Cs2PtBr6 (Fm-3m): calculated and measured properties

Band gap
- calculated, GLLB-SC: 2.66 eV
- calculated, DFT (PBE): 1.42 eV
- calculated, DFT (PBEsol): 1.39 eV
- calculated, DFT (LDA): 1.29 eV
- calculated, HSE06@PBE: 2.47 eV
- calculated, GW (G₀W₀@PBEsol): 3.49 eV
- experiment: 1.88 eV (optical gap, powder)

Lattice constant a
- calculated, DFT (PBE): 11.05 Å
- experiment: 10.67 Å (powder)
- experiment: 10.63 Å (K2PtCl6 type, cubic, X-ray powder diffraction)
- experiment: 10.65 Å (K2PtCl6 type)